compound & space group & method & result & experiment \\
\hline
wakefieldite-(Nd) (NdVO4) & - & B3LYP & lattice parameter along the a axis 7.417 Å; unit-cell parameter c 6.481 Å & a = 7.331, c = 6.436 Å (zircon, powder XRD Rietveld) \\
gamma′-Ni3Al & #221 & vdW-DF-cx & lattice parameter along the a axis 3.529 Å & a = 3.56 Å \\
1T-GeI2 & - & HSEsol & lattice parameter along the a axis 4.205 Å; unit-cell parameter c 6.953 Å & a = 4.249 Å (CdI2 type) \\
half-Heusler HfPdSn & - & HSEsol & lattice parameter along the a axis 6.266 Å & a = 6.299 Å (diffraction) \\